Simulation summary

Task: estimate the MACE-MPA-0 (machine-learned potential) result for AlGa3N2As2 [P3m1] (remark: without LO-TO splitting).
Answer: highest zone-center phonon 534 cm⁻¹

Task: estimate the HSE06 result for Ti₆P [P3̄1m] (remark: without LO-TO splitting).
Answer: highest zone-center phonon 478 cm⁻¹

Task: estimate the r2SCAN result for Sr₂La₂Ag₂SeS₅ [Cm] (remark: without LO-TO splitting).
Answer: highest zone-center phonon 290 cm⁻¹

Task: estimate the PET-OMAD-S (machine-learned potential) result for PbZn₄Te₅ [Imm2] (remark: without LO-TO splitting).
Answer: highest zone-center phonon 189 cm⁻¹

Task: estimate the PBEsol result for NbAu [Cmme] (remark: without LO-TO splitting).
Answer: highest zone-center phonon 241 cm⁻¹

Q: What does optPBE-vdW give for TeSe₂ [C2/m] (+1% uniaxial deformation along [001]) (remark: without LO-TO splitting)?
A: The highest zone-center phonon is 189 cm⁻¹.

Q: What does PET-OMat-S+D3(BJ) (machine-learned potential) give for tetradymite-type Bi₂Se₂Te (sheared by +3.6% between the [11̄00] and [112̄0] axes) (remark: without LO-TO splitting)?
A: The highest zone-center phonon is 165 cm⁻¹.
As measured, unstrained Bi2Se2Te (rhombohedral tetradymite-type, R-3m) has a highest zone-centre phonon of 159 cm⁻¹ (300 K, polarised micro-Raman).

Q: What does r2SCAN give for Ag₅Cu₄ [I4/mmm] (remark: without LO-TO splitting)?
A: The highest zone-center phonon is 182 cm⁻¹.